Ba<sub>3</sub>Tl<sub>2</sub>P<sub>4</sub> (C2/c, No. 15); SevenNet-0 (machine-learned potential); lowest optical phonon frequency at Γ (imaginary shown as negative): 28.50 cm⁻¹
Lu<sub>2</sub>GeBr<sub>2</sub> (P-3m1, No. 164); PET-OMAD-S+D3(BJ) (machine-learned potential); formation energy from the elements: -1.46 eV per atom
C<sub>10</sub>H<sub>10</sub>Br<sub>4</sub> (P2<sub>1</sub>/c, No. 14), external pressure of 6 GPa; MACE-MPA-0+D3(BJ) (machine-learned potential); atomic volume: 10.7 Å3/atom [measured: C10H10Br4 (P21/c) at ambient pressure: volume 12.87 Å³/atom (298 K, diffraction)]
NbSe<sub>2</sub> (C2/m, No. 12); optB88-vdW; density of electronic states g(E) within roughly 0.4 eV on either side of the Fermi level: 0.564 states/eV per atom
Tl<sub>2</sub>Ti<sub>2</sub>O<sub>7</sub> (C2/m, No. 12); DFT-LDA (remark: doubtful); hole effective mass (harmonic mean over directions): 1.331 m_0
FeCoB2 (Amm2), +3% biaxial strain in the (100) plane; GGA-PBEsol; cell parameter a: 2.908 angstrom; lattice parameter b: 2.916 angstrom; c-axis lattice parameter: 7.473 angstrom; density ρ: 7.148 g/cm³; average nearest-neighbor distance: 1.967 angstrom; distance from cobalt to the closest atom in its first coordination shell: 2.114 angstrom
Ta<sub>2</sub>W<sub>3</sub>Ti<sub>2</sub> (R-3m, No. 166); EAM (force field) (remark: without LO-TO splitting); maximum zone-center phonon frequency (no LO-TO splitting): 255 cm⁻¹
RaCrF<sub>6</sub> (R-3m, No. 166), lattice parameters set to RaMoF<sub>6</sub> values; r2SCAN meta-GGA; net magnetic moment μ: 0.25 μB per atom
HfV<sub>2</sub>N (Cmc2<sub>1</sub>, No. 36), lattice parameters set to HfTi<sub>2</sub>N values; GGA-PBEsol; density of electronic states g(E) within roughly 0.2 eV on either side of the Fermi level: 0.957 states/eV per atom
Rb5AgO2Te (P4/mmm); MS2; calculated lowest direct bandgap: 1.640 eV
Sc<sub>3</sub>C<sub>2</sub> (P-3m1, No. 164); optB88-vdW (remark: doubtful: it includes the strain energy of another functional's geometry); formation energy from the elements: -0.61 eV per atom
Al3Mo2Cu (P4/mmm), -2% biaxial strain in the (001) plane; r2SCAN meta-GGA; relative change in the (001) interplanar spacing: 1.532 %
La<sub>2</sub>InGaC<sub>2</sub>O<sub>2</sub> (P3m1, No. 156); RPA@r²SCAN (remark: doubtful: it includes the strain energy of another functional's geometry); formation energy from the elements: -1.22 eV per atom
Be<sub>2</sub>Si<sub>2</sub>P<sub>3</sub>As (C2, No. 5); HSE06 hybrid DFT; calculated electronic band gap: 1.66 eV
Pt<sub>2</sub>B (P6<sub>3</sub>/mmc, No. 194); HSE06 hybrid DFT; atomic volume: 12.7 Å3/atom
Cd<sub>3</sub>ZnS<sub>4</sub> (R-3m, No. 166); HSE06 hybrid DFT; calculated electronic band gap: 1.09 eV
BaLa2O4 (Cmcm), +1.5% uniaxial strain along [100]; GGA-PBEsol (remark: doubtful); hole effective mass (harmonic mean over directions): 1.724 m_0
C<sub>2</sub>HgN<sub>2</sub>Se<sub>2</sub> (P2<sub>1</sub>/c, No. 14); vdW-DF3-opt2; formation energy from the elements: 0.40 eV per atom
chalcopyrite LiGaSe<sub>2</sub>; HSE06 hybrid DFT; calculated electronic band gap: 3.19 eV [measured: band gap 3.3 eV (powder, diffuse reflectance)]
Fe2Co (Cmcm); HSE06 hybrid DFT (remark: doubtful: it includes the strain energy of another functional's geometry); formation energy from the elements: -0.20 eV per atom
Ga2S3 (R-3c); r²SCAN-L; calculated electronic band gap: 0.81 eV [measured: Ga2S3 (Cc): band gap 3.2 eV]
UNCl (P4/nmm, No. 129); HSE06 hybrid DFT (remark: doubtful: it includes the strain energy of another functional's geometry); formation energy from the elements: -2.07 eV per atom
HfPt<sub>3</sub>Si<sub>4</sub> (Pm, No. 6), lattice parameters set to HfNi<sub>3</sub>Si<sub>4</sub> values; SOGGA; density of electronic states g(E) within roughly 0.2 eV on either side of the Fermi level: 0.269 states/eV per atom
Ca2PtPdPb4 (Amm2); MS1; density of electronic states g(E) within roughly 0.2 eV on either side of the Fermi level: 0.383 states/eV per atom
Tl<sub>2</sub>HgSnS<sub>4</sub> (C2, No. 5), lattice parameters set to Cs<sub>2</sub>HgSnS<sub>4</sub> values; rSCAN (remark: doubtful); CBM effective mass: 0.59 m_0
GaBN<sub>2</sub> (P-6m2, No. 187); HSE06+D3; atomic volume: 13.4 Å3/atom
HfRh<sub>3</sub>B (Pm-3m, No. 221); r²SCAN+rVV10; speed of sound (longitudinal, polycrystalline): 5.781 km s⁻¹; transverse wave speed c<sub>T</sub> in a polycrystalline solid: 3.080 km s⁻¹; elastic Debye temperature θ<sub>D</sub>: 428.3 K
K<sub>2</sub>NaZnF<sub>6</sub> (I4/m, No. 87); GGA-PBEsol; lowest optical phonon frequency at Γ (imaginary shown as negative): 21.86 cm⁻¹
TiPo (P6<sub>3</sub>/mmc, No. 194); PET-MAD-S 1.6 (machine-learned potential); lowest optical phonon frequency at Γ (imaginary shown as negative): 69.44 cm⁻¹
HfCr4Zn3 (P4/mmm), on the lattice of HfCr4Al3; PET-OMat-S (machine-learned potential); Hill-averaged shear modulus G<sub>H</sub>: 57.45 GPa; Hill-averaged Young's modulus: 147.4 GPa; C<sub>11</sub>: 159.4 GPa; C<sub>12</sub>: 98.58 GPa; C<sub>13</sub>: 87.04 GPa; C<sub>33</sub>: 154.9 GPa
Nb<sub>3</sub>C (Cmcm, No. 63); r2SCAN meta-GGA; density ρ: 8.345 g/cm³; average nearest-neighbor distance: 2.398 angstrom; cell parameter a: 3.256 angstrom; lattice parameter b: 9.405 angstrom; c-axis lattice parameter: 7.558 angstrom; d<sub>avg</sub> (Nb site to first-shell neighbours): 2.771 angstrom
Zr<sub>3</sub>NbGa<sub>2</sub>C<sub>2</sub> (P-6m2, No. 187); OFR2 (remark: doubtful: it includes the strain energy of another functional's geometry); E − E(P3m1 ordering): 0.254 meV atom⁻¹